Simulation summary

Crystal; Space group; Case; Method; Result; lab value
Sn4Mn4La3; #71; (121) slab; DFT (r2SCAN); work function 3.57 eV; -
NiRbAs; #129; double counting: fixed, bands: pbesol, kelvin: 600; PBEsol+DMFT at 600 K with a fixed double counting; percentage of magnetic-ion-derived states at the poorer edge of the DMFT gap Eg, reported as 0 if Eg is zero or set by a wide band 0.00 %; -
PbZr2C MAX phase; -; (0001) slab; DFT (PBEsol); surface energy 1.62 J/m²; -
Al2Fe3Si3; #2; -; the RPA on the volume (on r2SCAN's orbitals); volume in the random-phase approximation 12.39 Å³ per atom; volume = 12.54 Å³/atom (293 K, diffraction)
Zr2N; #136; -; the RPA on formation and cohesion (on r2SCAN's orbitals); RPA atomization energy per atom 6.85 eV per atom; -
AgCu2Mn; #225; -; DFT (r2SCAN); "mass density 8.68 g/cm^3; formation energy with respect to competing phases 120 meV atom⁻¹; cohesive energy Ec 3.40 eV per atom; DOS at EF 0.32 per eV per atom"; -
Au3BaSb; #63; (011) slab; DFT (r2SCAN); surface energy 0.49 J/m²; -
SnZrCu2; #194; (10-11) slab; DFT (r2SCAN); surface energy 1.55 J/m²; -
PdNi7Si8; #2; -; DFT (r2SCAN); "G-modulus 84 GPa; Young modulus 219 GPa"; -
perovskite MnEuO3; -; -; DFT (r2SCAN); "mass density 7.53 g/cm^3; formation energy with respect to competing phases -46 meV atom⁻¹; cohesive energy Ec 5.54 eV per atom; DOS at EF 1.10 per eV per atom"; -
Sr3TeO4Br2; #38; -; diffusion Monte Carlo on cohesion (with LDA's fixed nodes, against r2SCAN); diffusion Monte Carlo correction to the cohesive energy -0.08 eV per atom; -
Rb2Te5; C2/m; -; AFQMC on cohesion (with the RPA's size correction); "auxiliary-field QMC cohesive energy E_coh 2.526 eV per atom; proportion of the cohesion energy arising from correlation effects 62 %"; -
CuTi5Sb3; #193; (10-10) slab; DFT (r2SCAN); work function 4.33 eV; -
In2CaAs2; #194; -; r2SCAN+rVV10; "mass density 5.27 g/cm^3; formation energy with respect to competing phases -52 meV atom⁻¹; cohesive energy Ec 3.50 eV per atom"; -
Au2GeSeS2; #36; -; hybrid DFT (HSE06); "calculated min. direct gap 2.10 eV; calculated band gap including spin-orbit coupling 1.63 eV"; -
GeSeS; #24; -; DFT (r2SCAN); net magnetic moment μ 0.00 μB per atom; -